{"compound": "Y2Co3AlGe4", "space_group": "P-4m2", "system": "neutral Y vacancy, 30-atom cell, from the pure elements", "method": "DFT (r2SCAN)", "remark": "doubtful: it includes the strain energy of another functional's geometry", "defect formation energy [eV]": 4.37}
{"compound": "Fe₂NiGa inverse Heusler alloy(1 1 0) surface", "system": "4.0 Å film", "method": "DFT (PBEsol)", "maximum local spin moment [Bohr magnetons]": 2.730}
{"compound": "Ta6Al7", "space_group": "R-3m", "method": "SevenNet-l3i5 (machine-learned potential)", "ΔHf [eV/atom]": -0.27}
{"compound": "ordered ZnS₀.₂₅Te₀.₇₅(1 0 0) surface", "space_group": "#121", "system": "11.8 Å film", "method": "DFT (PBEsol)", "electron affinity (EA) [eV]": 3.99}
{"compound": "AuCu6In", "space_group": "P-6m2", "system": "neutral Cu vacancy (site 2 of 2), 24-atom cell, from the pure elements", "method": "DFT (r2SCAN)", "defect formation energy [eV]": 0.69}
{"compound": "VWGeSi₃(1 1 0) surface", "space_group": "#99", "system": "6.8 Å film", "method": "hybrid DFT (HSE06)", "average DOS within approximately ±0.2 eV of the Fermi level [states/eV per atom]": 0.560}
{"compound": "Ba₄CaInAl₅", "space_group": "#187", "system": "silicon substitutional on aluminum (Si_Al) (4-fold site), 1 in 20", "method": "r2SCAN+SOC", "remark": "doubtful: it includes the strain energy of another functional's geometry", "substitutional energy [eV]": -0.15}
{"compound": "Sc₃Al₃WO₁₂", "space_group": "#146", "system": "neutral vacancy on the aluminum sublattice (V_Al), 38-atom cell", "method": "DFT (r2SCAN)", "total magnetization of the cell [Bohr magnetons]": 1, "maximum local spin moment [Bohr magnetons]": 0.666}
{"compound": "Ti3Ru", "space_group": "Cmcm", "method": "DFT (PBEsol)", "ΔHf [eV/atom]": -0.37}
{"compound": "MnCo2Ge", "space_group": "Fm-3m", "system": "Be substituting for Mn, 1 in 8", "method": "DFT (r2SCAN)", "average DOS within approximately ±0.4 eV of the Fermi level [states/eV per atom]": 0.448, "spin polarization ratio near the Fermi energy [%]": 32.73, "total magnetization of the cell [Bohr magnetons]": 35.69, "maximum local spin moment [Bohr magnetons]": 3.230}
{"compound": "ordered RhZn₂Ge₀.₅Si₀.₅", "space_group": "#187", "method": "DFT (PBEsol)", "average DOS within approximately ±0.2 eV of the Fermi level [states/eV per atom]": 0.193, "G_Hill [GPa]": 60.02, "isotropic Young's modulus in the Voigt–Reuss–Hill (VRH) scheme [GPa]": 158.5, "elastic stiffness constant C11 [GPa]": 267.7, "elastic stiffness constant C12 [GPa]": 168.9, "elastic stiffness constant C13 [GPa]": 56.88}
{"compound": "Sc3HfC2S2", "space_group": "P3m1", "system": "(11-20) surface, 8.5 Å film", "method": "HISS", "average DOS within approximately ±0.2 eV of the Fermi level [states/eV per atom]": 0.189}
{"compound": "In₅SnSb₃Te", "space_group": "#1", "system": "neutral antimony antisite on the indium site (Sb_In) (site 4 of 5), 30-atom cell, from the pure elements", "method": "hybrid DFT (HSE06)", "remark": "doubtful: it includes the strain energy of another functional's geometry", "defect formation energy [eV]": 1.29}
{"compound": "wurtzite-derived β-CuGaO₂", "method": "r2SCAN+D3(BJ)-ATM", "computed largest spacing between adjacent energy levels near the Fermi level [eV]": 0.287, "computed E_LUMO − E_HOMO [eV]": 0.287, "experimental value": "band gap 1.47 eV (powder, diffuse reflectance absorption edge)"}
{"compound": "Y3PtAl3Si2", "space_group": "P-62m", "system": "(10-10) surface, 11.8 Å film", "method": "DFT (PBEsol)", "surface energy γ [J/m²]": 1.34}
{"compound": "Ga₃Se₂S", "space_group": "#156", "system": "phosphorus substitutional on sulfur (P_S) (site 2 of 2), 1 in 6", "method": "DD-RSH-CAM", "computed largest spacing between adjacent energy levels near the Fermi level [eV]": 1.329, "computed E_LUMO − E_HOMO [eV]": 0.155, "maximum local spin moment [Bohr magnetons]": 0.286}